Relaxed structures from a DFT study of Ba on Ge's site in GeO2 (P3121)

They can include metastable forms and reference structures, such as a clean host or a free molecule. Learned potentials proposed many of the starting structures, and made any amorphous part.

A periodic cell (BaGe23O48, charge +1, net moment 3 μB), relaxed in HSE06 with forces of up to 0.24 eV/Å left:
72
Lattice="-4.9875 -8.6387 0 -9.9751 0 0 0 0 -11.3487" pbc="T T T"
Ge -8.55 -6.219 -11.341
O -4.367 -4.403 -11.062
O -6.795 -0.261 -10.905
O -9.107 -4.691 -10.769
O -1.507 -0.524 -10.66
O -11.456 -3.338 -10.235
O -8.635 -7.345 -10.02
O -13.544 -6.72 -9.962
O -6.245 -2.8 -9.948
Ge -5.227 -4.163 -9.554
Ge -7.638 -8.625 -9.453
Ge -10.193 -4.322 -9.448
O -6.118 -5.582 -9.071
Ba -8.785 -0.496 -8.958
O -11.144 -5.662 -8.922
O -3.71 -1.239 -8.93
O -9.512 -2.947 -8.51
O -11.657 -8.342 -8.194
O -6.55 -8.138 -8.159
O -4.242 -3.852 -8.16
O -8.789 -4.848 -7.869
Ge -11.061 -6.866 -7.646
Ge -6.054 -6.546 -7.621
Ge -3.68 -2.322 -7.572
O -4.44 -6.901 -7.067
O -9.443 -7.144 -6.956
O -2.058 -2.552 -7.003
Ge -8.748 -3.37 -6.858
O -7.112 -2.773 -6.903
O -11.868 -6.072 -6.272
O -6.937 -5.957 -6.246
O -4.589 -1.687 -6.241
O -9.519 -1.985 -6.062
Ge -8.57 -6.3 -5.746
Ge -13.496 -6.23 -5.722
Ge -6.192 -1.959 -5.656
Ge -1.229 -1.944 -5.61
O -9.141 -4.601 -5.311
O -4.178 -4.69 -5.232
O -6.841 -0.44 -5.14
O -1.732 -0.359 -5.136
O -13.697 -7.248 -4.315
O -11.337 -3.065 -4.278
O -6.22 -2.999 -4.257
O -8.602 -7.138 -4.236
Ge -5.151 -4.299 -3.838
Ge -10.161 -4.24 -3.818
Ge -12.737 -8.575 -3.743
Ge -7.683 -8.535 -3.749
O -11 -5.692 -3.444
O -6.154 -5.612 -3.317
O -3.787 -1.175 -3.32
O -8.819 -1.169 -3.137
O -9.122 -3.842 -2.495
O -4.152 -3.846 -2.478
O -6.689 -8.175 -2.372
O -11.723 -8.141 -2.387
Ge -11.029 -6.611 -1.956
Ge -3.624 -2.27 -1.974
Ge -6.065 -6.622 -1.908
Ge -8.584 -2.311 -1.845
O -1.949 -2.424 -1.541
O -6.918 -2.454 -1.385
O -9.448 -6.892 -1.325
O -4.435 -6.841 -1.331
O -11.921 -5.696 -0.765
O -6.935 -5.951 -0.566
O -4.407 -1.603 -0.562
O -9.444 -1.871 -0.388
Ge -3.559 -5.87 -0.185
Ge -11.153 -2.087 -0.032
Ge -6.043 -1.809 -0.022

A periodic cell (BaGe23O48), relaxed in HSE06 with forces of up to 0.13 eV/Å left:
72
Lattice="-4.9875 -8.6387 0 -9.9751 0 0 0 0 -11.3487" pbc="T T T"
Ge -8.576 -6.17 -11.303
O -4.401 -4.123 -11.272
Ge -1.259 -2.118 -11.32
Ge -5.931 -1.754 -10.94
O -8.984 -4.605 -10.716
O -1.649 -0.52 -10.693
O -6.436 -0.085 -10.184
O -11.4 -3.304 -10.081
O -8.732 -7.332 -9.997
O -4.156 -6.157 -9.957
O -6.015 -2.909 -9.687
Ge -5.037 -4.461 -9.578
Ba -9.062 -0.008 -9.451
Ge -2.77 -0.004 -9.459
Ge -10.025 -4.189 -9.343
O -11.001 -5.739 -9.237
O -9.159 -2.503 -8.949
O -3.746 -1.313 -8.919
O -6.412 -5.348 -8.846
O -11.429 -8.558 -8.731
O -6.637 -8.127 -8.222
O -4.001 -4.041 -8.202
Ge -10.927 -6.888 -7.977
Ge -6.251 -6.527 -7.599
O -9.387 -4.539 -7.644
Ge -3.598 -2.476 -7.613
Ge -8.709 -2.96 -7.311
O -9.477 -7.22 -7.052
O -4.617 -6.968 -7.131
O -1.958 -2.581 -7.032
O -7.027 -2.826 -6.941
O -11.985 -6.458 -6.63
O -4.506 -1.86 -6.263
O -7.085 -6.071 -6.168
O -9.455 -1.825 -6.184
Ge -13.536 -6.388 -5.867
Ge -8.754 -6.304 -5.729
Ge -6.116 -2.075 -5.669
Ge -1.136 -1.938 -5.638
O -4.107 -4.837 -5.253
O -6.697 -0.523 -5.159
O -1.785 -0.404 -5.157
O -9.173 -4.721 -5.093
O -13.633 -7.38 -4.434
O -8.818 -7.332 -4.311
O -6.16 -3.101 -4.272
O -11.172 -2.954 -4.227
Ge -5.104 -4.415 -3.869
Ge -12.618 -8.634 -3.786
Ge -7.783 -8.626 -3.788
Ge -10.09 -4.208 -3.7
O -6.175 -5.673 -3.333
O -11.135 -5.53 -3.296
O -3.829 -1.28 -3.261
O -8.645 -1.244 -3.13
O -4.181 -3.894 -2.485
O -6.763 -8.223 -2.424
O -11.667 -8.112 -2.424
O -9.087 -3.791 -2.319
Ge -6.11 -6.696 -1.928
Ge -11.089 -6.562 -1.904
Ge -3.754 -2.316 -1.851
Ge -8.542 -2.242 -1.701
O -4.454 -6.822 -1.384
O -2.088 -2.562 -1.41
O -9.48 -6.785 -1.308
O -6.988 -2.17 -0.944
O -12.002 -5.819 -0.628
O -6.934 -6.067 -0.528
O -4.475 -1.426 -0.51
O -9.596 -1.676 -0.428
Ge -3.706 -5.699 -0.244

A periodic cell (BaGe23O48, charge -1, net moment 1 μB), relaxed in HSE06 with forces of up to 0.15 eV/Å left:
72
Lattice="-4.9875 -8.6387 0 -9.9751 0 0 0 0 -11.3487" pbc="T T T"
Ge -8.573 -6.194 -11.294
O -4.269 -4.119 -11.283
Ge -11.172 -2.136 -11.315
Ge -6.03 -1.837 -11.167
O -9.018 -4.651 -10.691
O -1.622 -0.541 -10.697
O -6.71 -0.311 -10.655
O -11.382 -3.336 -10.105
O -8.723 -7.363 -10.008
O -4.206 -6.157 -9.979
O -6.053 -2.963 -9.861
Ge -5.042 -4.436 -9.625
Ge -2.732 -0.007 -9.459
Ba -8.941 -0.019 -9.441
Ge -10.031 -4.225 -9.293
O -11.048 -5.686 -9.054
O -9.228 -2.52 -8.912
O -3.736 -1.293 -8.917
O -6.394 -5.33 -8.835
O -11.702 -8.344 -8.268
O -6.618 -8.11 -8.214
O -4.04 -4.003 -8.22
Ge -11.036 -6.822 -7.753
Ge -6.192 -6.513 -7.605
O -9.235 -4.565 -7.627
Ge -3.6 -2.455 -7.624
Ge -8.663 -2.95 -7.306
O -4.554 -6.931 -7.112
O -1.952 -2.574 -7.058
O -9.504 -7.171 -6.95
O -6.979 -2.75 -6.977
O -11.95 -6.145 -6.375
O -7.021 -6.067 -6.158
O -4.473 -1.833 -6.246
O -9.436 -1.879 -6.135
Ge -13.559 -6.317 -5.79
Ge -8.694 -6.269 -5.71
Ge -6.103 -1.993 -5.687
Ge -11.109 -1.97 -5.648
O -4.237 -4.794 -5.242
O -6.713 -0.456 -5.162
O -1.713 -0.411 -5.156
O -9.139 -4.708 -5.053
O -13.687 -7.362 -4.389
O -8.728 -7.298 -4.28
O -11.259 -3.034 -4.279
O -6.198 -3.009 -4.276
Ge -12.662 -8.631 -3.784
Ge -7.713 -8.611 -3.795
Ge -5.179 -4.343 -3.845
Ge -10.172 -4.27 -3.724
O -11.177 -5.614 -3.294
O -6.251 -5.582 -3.275
O -3.74 -1.286 -3.302
O -8.695 -1.26 -3.168
O -4.137 -3.889 -2.531
O -11.681 -8.173 -2.418
O -6.691 -8.203 -2.433
O -9.222 -3.831 -2.331
Ge -6.098 -6.658 -1.916
Ge -11.072 -6.637 -1.888
Ge -3.683 -2.329 -1.89
Ge -8.562 -2.313 -1.775
O -4.428 -6.772 -1.428
O -2.019 -2.554 -1.426
O -9.442 -6.805 -1.332
O -6.951 -2.494 -1.199
O -11.947 -5.894 -0.589
O -4.497 -1.48 -0.614
O -6.921 -6.074 -0.5
O -9.527 -1.717 -0.442
Ge -3.654 -5.723 -0.235

A periodic cell (BaGe23O48, charge -2), relaxed in HSE06 with forces of up to 0.12 eV/Å left:
72
Lattice="-4.9875 -8.6387 0 -9.9751 0 0 0 0 -11.3487" pbc="T T T"
O -4.412 -4.225 -11.058
Ge -10.968 -2.33 -11.12
O -9.299 -4.947 -10.68
O -1.447 -0.697 -10.723
O -8.441 -7.436 -10.088
O -6.224 -2.424 -10.145
O -4.482 -6.745 -10.04
O -11.422 -3.547 -9.939
Ge -5.355 -3.862 -9.626
Ba -8.095 -0.01 -9.458
Ge -2.398 0 -9.459
Ge -10.342 -4.777 -9.29
O -6.432 -5.094 -8.976
O -9.484 -1.901 -8.87
O -11.218 -6.21 -8.775
O -3.449 -1.208 -8.83
O -6.437 -7.94 -8.195
O -4.314 -3.693 -8.234
O -9.396 -4.42 -7.856
Ge -5.98 -6.31 -7.793
Ge -8.87 -2.762 -7.556
Ge -3.578 -2.305 -7.502
O -6.434 -0.096 -7.494
O -7.135 -2.651 -7.26
Ge -10.958 -7.1 -7.249
O -4.345 -6.593 -7.218
O -9.258 -7.072 -6.907
O -2.054 -2.796 -6.839
O -6.838 -5.869 -6.301
O -4.541 -1.624 -6.242
Ge -6.295 -1.656 -6.07
O -11.859 -6.208 -6.019
O -9.44 -2.168 -6.003
Ge -8.408 -6.238 -5.651
Ge -3.595 -6.211 -5.685
Ge -11.081 -2.23 -5.482
O -4.1 -4.626 -5.205
O -1.517 -0.576 -5.124
O -6.99 -0.395 -5.096
O -9.273 -4.888 -5
O -6.276 -2.854 -4.657
O -14.006 -7.354 -4.426
O -8.434 -7.327 -4.295
O -11.28 -3.267 -4.104
Ge -5.249 -4.056 -4.006
Ge -13 -8.637 -3.783
Ge -7.448 -8.638 -3.786
Ge -10.236 -4.58 -3.562
O -6.288 -5.372 -3.463
O -3.436 -1.318 -3.281
O -9.019 -1.278 -3.134
O -11.261 -5.781 -2.911
O -4.287 -3.75 -2.567
O -11.962 -8.245 -2.482
O -6.509 -8.059 -2.446
O -9.085 -4.008 -2.365
Ge -6.09 -6.408 -2.085
Ge -8.582 -2.425 -1.88
Ge -3.415 -2.402 -1.92
O -4.45 -6.48 -1.56
Ge -11.279 -6.982 -1.5
O -6.87 -2.431 -1.547
O -9.525 -7.015 -1.328
O -1.849 -2.773 -1.264
O -7.039 -5.845 -0.727
O -4.267 -1.562 -0.668
O -12.12 -5.987 -0.312
O -9.331 -2.049 -0.344
Ge -5.966 -1.537 -0.323
O -11.422 -8.542 -0.078
Ge -8.565 -6.335 -0.066
Ge -3.878 -5.881 -0.008

A periodic cell (BaGe23O48, charge +3, net moment 1 μB), relaxed in HSE06 with forces of up to 0.16 eV/Å left:
72
Lattice="-4.9875 -8.6387 0 -9.9751 0 0 0 0 -11.3487" pbc="T T T"
Ge -11.145 -2.092 -11.319
Ge -8.613 -6.314 -11.247
O -1.869 -0.572 -10.835
O -9.094 -4.739 -10.684
O -4.255 -5.372 -10.475
Ge -7.058 -1.915 -10.142
O -11.287 -3.167 -9.972
Ba -14.241 -7.956 -9.914
O -8.825 -7.44 -9.922
O -6.59 -0.153 -9.85
O -5.969 -3.041 -9.512
Ge -10.255 -4.464 -9.408
Ge -2.871 -0.149 -9.443
Ge -5.156 -4.52 -9.248
O -11.246 -5.866 -9.117
O -8.502 -1.913 -9.099
O -3.755 -1.514 -8.914
O -6.318 -5.748 -8.823
O -11.815 -8.501 -8.44
O -6.677 -8.357 -8.217
O -4.035 -4.16 -7.979
O -9.426 -4.16 -7.898
Ge -11.07 -6.957 -7.782
Ge -6.306 -6.827 -7.45
Ge -8.595 -2.688 -7.48
Ge -3.612 -2.543 -7.507
O -4.605 -7.14 -7.149
O -9.478 -7.039 -7.077
O -1.996 -2.729 -6.895
O -7.023 -2.915 -6.794
O -12.001 -6.439 -6.411
O -9.46 -1.762 -6.27
O -4.526 -1.774 -6.256
O -7.092 -6.152 -6.086
Ge -13.618 -6.522 -5.824
Ge -8.787 -6.256 -5.664
Ge -11.079 -1.914 -5.67
Ge -6.094 -2.055 -5.584
O -4.291 -4.963 -5.359
O -1.634 -0.309 -5.266
O -9.205 -4.64 -5.122
O -6.712 -0.508 -5.112
O -13.744 -7.44 -4.351
O -8.845 -7.338 -4.286
O -5.94 -3.01 -4.127
O -11.21 -2.891 -4.104
Ge -7.659 -8.539 -3.919
Ge -5.136 -4.518 -3.928
Ge -12.631 -8.631 -3.734
Ge -9.989 -4.175 -3.633
O -3.517 -1.392 -3.539
O -11.059 -5.483 -3.28
O -6.339 -5.518 -3.207
O -8.543 -1.32 -3.069
O -3.732 -4.263 -2.739
Ge -2.843 -2.705 -2.686
O -6.696 -8.214 -2.497
O -11.739 -8.057 -2.359
O -8.978 -3.793 -2.256
Ge -6.189 -6.668 -1.909
Ge -11.079 -6.532 -1.896
Ge -8.485 -2.233 -1.602
O -11.606 -2.858 -1.477
O -4.499 -6.599 -1.44
O -9.511 -6.874 -1.267
O -4.13 -2.3 -1.135
Ge -3.696 -5.157 -0.808
O -12.021 -5.663 -0.685
O -7.095 -2.215 -0.527
O -6.959 -6.201 -0.424
O -9.562 -1.506 -0.398
O -4.188 -3.305 -0.346

A periodic cell (BaGe23O48, charge +4), relaxed in DD-RSH-CAM with forces of up to 0.19 eV/Å left:
72
Lattice="-4.9875 -8.6387 0 -9.9751 0 0 0 0 -11.3487" pbc="T T T"
Ge -8.693 -6.245 -11.335
O -4.641 -4.487 -10.986
O -1.58 -0.312 -10.884
O -9.248 -4.722 -10.792
O -11.195 -2.811 -10.189
O -12.059 -7.274 -9.967
O -8.71 -7.326 -9.989
O -13.332 -6.661 -10.012
O -6.166 -2.875 -9.938
Ge -7.681 -8.625 -9.588
Ge -10.126 -3.985 -9.546
Ge -5.309 -4.225 -9.269
O -3.629 -1.29 -9.015
Ba -9.033 -0.514 -9.015
O -6.209 -5.59 -8.85
O -11.292 -4.94 -8.72
O -11.857 -7.605 -8.65
O -9.088 -3.019 -8.55
O -6.596 -8.196 -8.271
O -4.121 -3.869 -8.132
Ge -11.292 -6.232 -7.671
O -8.902 -5.153 -7.661
Ge -3.606 -2.295 -7.623
Ge -6.135 -6.705 -7.542
O -4.511 -7.019 -7.051
O -9.522 -6.255 -7.034
O -2.032 -2.515 -7.002
Ge -8.693 -3.429 -6.869
O -7.027 -3.053 -6.759
O -4.646 -1.668 -6.418
O -12.032 -6.218 -6.173
O -9.508 -2.068 -6.158
O -6.942 -6.182 -6.128
Ge -13.669 -6.416 -5.633
Ge -6.114 -2.075 -5.635
Ge -1.173 -1.963 -5.632
Ge -8.503 -6.186 -5.484
O -4.279 -4.889 -5.152
O -9.035 -4.547 -5.153
O -6.814 -0.563 -5.217
O -1.648 -0.39 -5.151
O -8.772 -7.389 -4.356
O -13.753 -7.499 -4.325
O -11.286 -3.057 -4.31
O -6.024 -2.985 -4.189
Ge -7.664 -8.63 -3.827
Ge -5.154 -4.387 -3.761
Ge -7.666 -0.077 -3.796
Ge -10.163 -4.192 -3.734
O -10.956 -5.674 -3.476
O -3.664 -1.331 -3.434
O -6.234 -5.605 -3.227
O -8.532 -1.423 -3.188
O -11.758 -8.111 -2.459
O -6.804 -8.168 -2.422
O -4.117 -3.952 -2.427
O -9.217 -3.876 -2.361
Ge -3.456 -2.38 -2.109
Ge -11.111 -6.591 -2.024
Ge -6.217 -6.659 -1.864
Ge -8.45 -2.434 -1.816
O -1.817 -2.439 -1.611
O -9.613 -6.895 -1.271
O -6.871 -2.929 -1.338
O -4.617 -6.853 -1.238
O -12.084 -5.651 -0.915
O -4.353 -1.884 -0.702
O -7.094 -5.995 -0.554
O -9.317 -1.697 -0.498
Ge -3.653 -5.861 -0.261
Ge -5.617 -2.9 -0.221
Ge -1.058 -1.817 -0.222

A periodic cell (BaGe23O48, charge +3, net moment 1 μB), relaxed in DD-RSH-CAM with forces of up to 0.21 eV/Å left:
72
Lattice="-4.9875 -8.6387 0 -9.9751 0 0 0 0 -11.3487" pbc="T T T"
Ge -8.647 -6.242 -11.324
O -4.625 -4.443 -11.002
O -1.533 -0.486 -10.759
O -9.138 -4.728 -10.703
O -11.403 -3.154 -10.347
O -8.674 -7.379 -10.034
O -12.032 -7.209 -9.961
O -13.292 -6.558 -9.984
O -6.219 -2.922 -9.95
Ge -10.18 -4.045 -9.545
Ge -2.703 -0.034 -9.545
Ge -5.3 -4.232 -9.275
Ba -9.053 -0.41 -9.143
O -3.683 -1.307 -8.984
O -6.006 -5.728 -8.946
O -11.875 -7.657 -8.674
O -9.303 -2.889 -8.58
O -11.032 -5.079 -8.51
O -6.601 -8.231 -8.253
O -4.192 -3.828 -8.075
Ge -11.1 -6.471 -7.563
O -8.276 -4.818 -7.637
Ge -3.607 -2.28 -7.566
Ge -6.13 -6.731 -7.543
O -4.546 -7.106 -6.982
Ge -8.585 -3.201 -6.977
O -1.996 -2.466 -7.043
O -9.631 -7.086 -6.942
O -7.015 -2.509 -6.924
O -4.511 -1.639 -6.264
O -12.065 -6.189 -6.202
O -7.021 -6.138 -6.22
O -9.472 -2.015 -6.087
Ge -8.677 -6.303 -5.738
Ge -13.655 -6.42 -5.633
Ge -1.161 -1.973 -5.627
Ge -6.069 -1.894 -5.604
O -9.196 -4.668 -5.296
O -4.311 -4.889 -5.199
O -1.63 -0.406 -5.119
O -6.685 -0.409 -5.019
O -13.748 -7.436 -4.258
O -8.654 -7.246 -4.317
O -11.319 -3.102 -4.346
O -6.148 -3.026 -4.314
Ge -10.187 -4.289 -3.864
Ge -7.66 -8.552 -3.837
Ge -5.197 -4.362 -3.833
Ge -7.681 -0.003 -3.675
O -11.048 -5.706 -3.467
O -3.732 -1.213 -3.428
O -6.208 -5.591 -3.219
O -8.566 -1.362 -3.117
O -9.245 -3.911 -2.482
O -4.186 -3.869 -2.498
O -6.777 -8.162 -2.409
O -11.836 -8.066 -2.284
Ge -3.53 -2.308 -2.15
Ge -11.12 -6.544 -1.977
Ge -6.181 -6.652 -1.879
Ge -8.512 -2.496 -1.847
O -1.891 -2.388 -1.669
O -6.92 -2.958 -1.359
O -9.612 -6.841 -1.247
O -4.588 -6.836 -1.207
O -12.071 -5.558 -0.89
O -4.427 -1.866 -0.717
O -7.056 -5.996 -0.558
O -9.389 -1.871 -0.466
Ge -3.634 -5.817 -0.244
Ge -5.667 -2.919 -0.235
Ge -11.109 -1.977 -0.209

A periodic cell (BaGe23O48, charge +2), relaxed in DD-RSH-CAM with forces of up to 0.11 eV/Å left:
72
Lattice="-4.9875 -8.6387 0 -9.9751 0 0 0 0 -11.3487" pbc="T T T"
Ge -8.686 -6.289 -11.29
O -1.89 -0.623 -10.804
O -9.125 -4.752 -10.669
O -4.289 -5.558 -10.346
Ge -6.94 -1.871 -10.163
O -8.799 -7.424 -9.992
O -11.263 -3.179 -9.999
Ba -14.246 -8.089 -9.925
O -6.523 -0.129 -9.844
O -5.875 -2.987 -9.539
Ge -2.853 -0.092 -9.464
Ge -10.243 -4.431 -9.397
Ge -5.082 -4.465 -9.257
O -8.372 -1.906 -9.157
O -11.171 -5.836 -9.058
O -3.737 -1.352 -8.776
O -6.35 -5.485 -8.678
O -11.708 -8.489 -8.462
O -6.626 -8.186 -8.355
O -3.935 -4.059 -8.053
O -9.402 -4.058 -7.938
Ge -11.025 -6.959 -7.778
Ge -8.53 -2.627 -7.561
Ge -6.267 -6.723 -7.505
Ge -3.542 -2.489 -7.491
O -4.591 -7.051 -7.214
O -9.466 -7.009 -7.053
O -1.936 -2.643 -6.928
O -7.017 -2.862 -6.807
O -9.437 -1.591 -6.529
O -12.01 -6.529 -6.444
O -4.495 -1.887 -6.207
O -7.052 -6.28 -6.08
Ge -13.61 -6.566 -5.858
Ge -10.939 -1.89 -5.739
Ge -8.711 -6.368 -5.623
Ge -6.063 -2.116 -5.578
O -4.242 -5.051 -5.301
O -1.655 -0.394 -5.242
O -9.07 -4.789 -5.054
O -6.645 -0.598 -5.05
O -13.736 -7.577 -4.478
O -8.799 -7.49 -4.32
O -10.792 -2.799 -4.288
O -5.962 -3.132 -4.193
Ge -5.124 -4.589 -3.916
Ge -2.666 -0.054 -3.896
Ge -7.614 -0.012 -3.758
Ge -9.907 -4.143 -3.687
O -3.557 -1.472 -3.454
O -6.303 -5.648 -3.284
O -11.047 -5.35 -3.268
O -8.458 -1.295 -3.011
O -3.926 -4.252 -2.628
O -6.757 -8.252 -2.484
O -11.772 -7.914 -2.465
O -8.974 -3.76 -2.262
Ge -3.393 -2.609 -2.224
Ge -6.248 -6.713 -1.94
Ge -11.168 -6.413 -1.936
Ge -8.53 -2.227 -1.586
O -1.856 -2.768 -1.489
O -4.619 -6.623 -1.364
O -9.658 -6.8 -1.241
O -4.476 -2.389 -0.879
O -12.159 -5.661 -0.736
Ge -3.837 -5.211 -0.69
O -7.084 -6.178 -0.541
O -7.18 -2.092 -0.502
O -9.674 -1.58 -0.451
O -4.203 -3.543 -0.136
Ge -1.266 -2.134 -0.009

A periodic cell (BaGe23O48, charge +1, net moment 3 μB), relaxed in DD-RSH-CAM:
72
Lattice="-4.9875 -8.6387 0 -9.9751 0 0 0 0 -11.3487" pbc="T T T"
Ge -8.529 -6.207 -11.338
O -4.235 -4.499 -10.952
O -6.876 -0.428 -10.897
O -9.12 -4.725 -10.727
O -1.526 -0.553 -10.663
O -11.432 -3.302 -10.279
O -13.59 -7.013 -10.163
O -8.537 -7.326 -10.041
O -6.242 -2.943 -10.043
Ge -7.601 -8.615 -9.458
Ge -10.263 -4.305 -9.507
Ge -5.182 -4.202 -9.54
O -5.951 -5.658 -9.051
O -3.681 -1.194 -8.93
O -10.988 -5.655 -8.797
Ba -8.747 -0.603 -8.743
O -9.556 -3.189 -8.377
O -6.528 -8.141 -8.177
O -4.3 -3.751 -8.148
O -11.705 -8.315 -8.033
Ge -5.999 -6.594 -7.609
O -8.198 -4.94 -7.564
Ge -3.71 -2.248 -7.577
Ge -11.069 -6.866 -7.546
O -4.408 -6.923 -7.036
O -2.123 -2.482 -6.989
O -9.489 -7.152 -6.878
O -7.22 -2.521 -6.929
Ge -8.721 -3.379 -6.829
O -11.905 -6.012 -6.256
O -4.629 -1.635 -6.275
O -6.848 -6.097 -6.197
O -9.574 -2.047 -6.042
Ge -8.532 -6.264 -5.808
Ge -13.501 -6.221 -5.702
Ge -6.216 -1.85 -5.694
Ge -1.26 -1.98 -5.602
O -9.163 -4.613 -5.33
O -4.226 -4.721 -5.234
O -1.725 -0.421 -5.082
O -6.784 -0.38 -5.046
O -6.253 -2.997 -4.408
O -13.663 -7.225 -4.309
O -8.553 -7.095 -4.299
O -11.375 -3.138 -4.331
Ge -10.184 -4.27 -3.873
Ge -5.197 -4.243 -3.896
Ge -7.68 -8.476 -3.777
Ge -12.724 -8.526 -3.711
O -10.979 -5.695 -3.4
O -6.21 -5.493 -3.317
O -3.788 -1.064 -3.282
O -8.789 -1.12 -3.138
O -9.179 -3.791 -2.579
O -4.229 -3.729 -2.563
O -11.738 -8.097 -2.363
O -6.695 -8.07 -2.428
Ge -6.099 -6.532 -1.964
Ge -3.667 -2.211 -2.012
Ge -11.01 -6.605 -1.939
Ge -8.633 -2.307 -1.911
O -4.462 -6.687 -1.472
O -2.031 -2.381 -1.53
O -7.002 -2.506 -1.421
O -9.452 -6.853 -1.292
O -11.926 -5.779 -0.728
O -6.951 -5.923 -0.599
O -4.503 -1.663 -0.604
O -9.503 -1.899 -0.479
Ge -3.568 -5.945 -0.222
Ge -1.2 -2.058 -0.079
Ge -6.105 -1.934 -0.082

A periodic cell (BaGe23O48), relaxed in DD-RSH-CAM:
72
Lattice="-4.9875 -8.6387 0 -9.9751 0 0 0 0 -11.3487" pbc="T T T"
Ge -8.584 -6.182 -11.296
O -4.421 -4.158 -11.266
Ge -1.258 -2.142 -11.305
Ge -5.943 -1.744 -10.924
O -8.965 -4.647 -10.675
O -1.64 -0.582 -10.647
O -6.43 -0.103 -10.166
O -11.344 -3.336 -10.096
O -8.686 -7.365 -10.038
O -4.152 -6.147 -9.953
O -5.96 -2.9 -9.699
Ge -5.015 -4.441 -9.58
Ba -9.073 -0.007 -9.454
Ge -2.743 -0.004 -9.458
Ge -10.002 -4.206 -9.341
O -10.946 -5.747 -9.225
O -9.153 -2.507 -8.958
O -3.7 -1.279 -8.877
O -6.356 -5.315 -8.832
O -11.424 -8.538 -8.749
O -6.628 -8.064 -8.268
O -3.982 -3.999 -8.243
Ge -10.937 -6.896 -7.993
O -9.409 -4.499 -7.65
Ge -6.249 -6.502 -7.614
Ge -3.605 -2.463 -7.619
Ge -8.73 -2.942 -7.335
O -4.656 -6.937 -7.099
O -9.521 -7.177 -7.039
O -2.007 -2.571 -6.989
O -7.084 -2.8 -6.924
O -12.047 -6.516 -6.707
O -4.558 -1.893 -6.312
O -7.129 -6.074 -6.227
O -9.506 -1.849 -6.228
Ge -13.541 -6.409 -5.875
Ge -8.756 -6.321 -5.735
Ge -6.131 -2.101 -5.684
Ge -1.146 -1.962 -5.634
O -4.075 -4.889 -5.212
O -9.188 -4.779 -5.074
O -6.69 -0.586 -5.116
O -1.785 -0.462 -5.118
O -13.58 -7.416 -4.48
O -8.774 -7.366 -4.357
O -6.117 -3.147 -4.332
O -11.11 -2.975 -4.249
Ge -5.069 -4.415 -3.87
Ge -12.592 -8.635 -3.786
Ge -7.765 -8.629 -3.787
Ge -10.055 -4.211 -3.698
O -6.116 -5.653 -3.311
O -11.094 -5.486 -3.236
O -3.787 -1.251 -3.212
O -8.594 -1.208 -3.084
O -6.762 -8.169 -2.461
O -11.661 -8.051 -2.465
O -4.196 -3.841 -2.503
O -9.055 -3.74 -2.361
Ge -6.122 -6.675 -1.932
Ge -11.106 -6.538 -1.889
Ge -3.759 -2.303 -1.842
Ge -8.549 -2.222 -1.693
O -2.134 -2.558 -1.351
O -9.534 -6.751 -1.259
O -4.507 -6.798 -1.34
O -7.052 -2.114 -0.866
O -6.984 -6.077 -0.572
O -12.06 -5.845 -0.646
O -9.637 -1.706 -0.462
O -4.522 -1.466 -0.523
Ge -3.73 -5.712 -0.225

A periodic cell (BaGe23O48, charge -1, net moment 1 μB), relaxed in DD-RSH-CAM with forces of up to 0.17 eV/Å left:
72
Lattice="-4.9875 -8.6387 0 -9.9751 0 0 0 0 -11.3487" pbc="T T T"
Ge -8.598 -6.207 -11.287
O -4.353 -4.161 -11.29
Ge -11.109 -2.15 -11.3
O -6.759 -0.535 -10.946
O -1.571 -0.593 -10.663
O -9.008 -4.71 -10.613
O -8.662 -7.427 -10.08
O -11.305 -3.356 -10.126
O -4.222 -6.144 -9.951
O -6.036 -2.993 -9.917
Ge -5.032 -4.456 -9.607
Ge -2.666 -0.005 -9.463
Ba -13.827 -8.621 -9.295
Ge -10.011 -4.233 -9.25
O -11.022 -5.642 -8.955
O -9.215 -2.521 -8.922
O -3.658 -1.256 -8.887
O -6.348 -5.296 -8.777
O -4.036 -3.933 -8.272
O -6.585 -8.043 -8.248
O -11.86 -8.194 -8.085
Ge -11.114 -6.767 -7.652
Ge -6.185 -6.487 -7.575
O -9.217 -4.525 -7.606
Ge -3.6 -2.425 -7.628
Ge -8.66 -2.928 -7.333
O -4.575 -6.865 -7.055
O -7.012 -2.685 -6.969
O -1.991 -2.553 -7.028
O -9.563 -7.107 -6.91
O -11.97 -5.996 -6.302
O -4.507 -1.842 -6.286
O -7.062 -6.068 -6.176
O -9.467 -1.897 -6.182
Ge -13.551 -6.293 -5.761
Ge -8.703 -6.279 -5.7
Ge -11.102 -1.986 -5.662
Ge -6.108 -1.972 -5.703
O -4.256 -4.815 -5.198
O -1.665 -0.439 -5.152
O -6.679 -0.483 -5.085
O -9.189 -4.775 -5.016
O -13.647 -7.377 -4.412
O -8.669 -7.325 -4.309
O -11.227 -3.033 -4.304
O -6.171 -3.016 -4.332
Ge -12.654 -8.623 -3.775
Ge -7.648 -8.599 -3.827
Ge -5.177 -4.316 -3.845
Ge -10.215 -4.294 -3.736
O -3.624 -1.278 -3.317
O -11.228 -5.569 -3.218
O -6.215 -5.539 -3.246
O -8.66 -1.241 -3.146
O -4.124 -3.848 -2.569
O -6.674 -8.147 -2.477
O -11.716 -8.121 -2.417
O -9.26 -3.818 -2.388
Ge -3.587 -2.333 -1.96
Ge -11.128 -6.611 -1.856
Ge -6.125 -6.624 -1.922
Ge -8.586 -2.347 -1.827
O -4.497 -6.75 -1.38
O -1.986 -2.553 -1.386
O -9.527 -6.759 -1.282
O -6.979 -2.641 -1.31
O -4.508 -1.586 -0.721
O -6.994 -6.069 -0.554
O -12.036 -5.953 -0.56
O -9.494 -1.772 -0.476
Ge -3.715 -5.739 -0.207
Ge -5.986 -2.093 -0.001
